First-principles data

crystal  space group  case  functional  remark  result  measured
rhombohedral CoRuSi2V2  R-3m  (0001) in-plane biaxial strain of -1%  LAK  -  N(E) within ~0.2 eV of EF 0.818 states/eV per atom  -
monoclinic ordered Hf0.25Ti0.75O2  Cm  -  GFN1-xTB (tight binding)  doubtful  hole eff. mass (directional harmonic avg.) 3.259 m_0  -
tetragonal ordered GaP0.75As0.25  P-4m2  (001) in-plane biaxial strain of -2.4%  SevenNet-l3i5 (machine-learned potential)  -  frequency of the lowest Γ-point optical mode (negative values denote imaginary frequencies) 73.74 1/cm  -
tetragonal CuRbTe  P4/nmm  (001) in-plane biaxial strain of +0.5%  PBE  -  strain perpendicular to the (001) plane -0.526 %  -
trigonal Pb2SeSnTe2  P-3m1  -1.2% [11-20] uniaxial strain  SevenNet-0 (machine-learned potential)  -  volume 32.7 A^3/atom  -
cementite (iron carbide)  Pnma  -1% [001] uniaxial strain  PBE  -  first-shell C bond distance (max.) 2.008 Å; average transverse strain 0.313 %  -
CuO2Sn  -  2D form, +1.5% in-plane uniaxial strain perpendicular to the shortest lattice vector  PBE  doubtful  electron work function 5.20 eV  -
ScAg2Al  Fm-3m  -  WC  -  volume 17.3 A^3/atom  volume = 17.68 Å³/atom (diffraction)
D03 Fe3Ga  -  -  LDA  -  volume 11.1 A^3/atom  Fe3Ga (Pm-3m): volume = 12.67 Å³/atom (diffraction)
monoclinic ordered CdW0.5Mo0.5O4  P2  +2.4% [001] uniaxial strain  PBE  -  ΔE vs. the undeformed cell 3.169 meV/atom; axial stress under uniaxial loading (tensile positive) 3.261 GPa  -
trigonal GeSc4Te7  P-3m1  -  PBE+D2  -  volume 28.8 A^3/atom  -
rutile SnO2  P42/mnm  +1.5% uniaxial strain along [001]  PBE  -  ΔE vs. the undeformed cell 2.334 meV/atom; axial stress under uniaxial loading (tensile positive) 4.021 GPa  -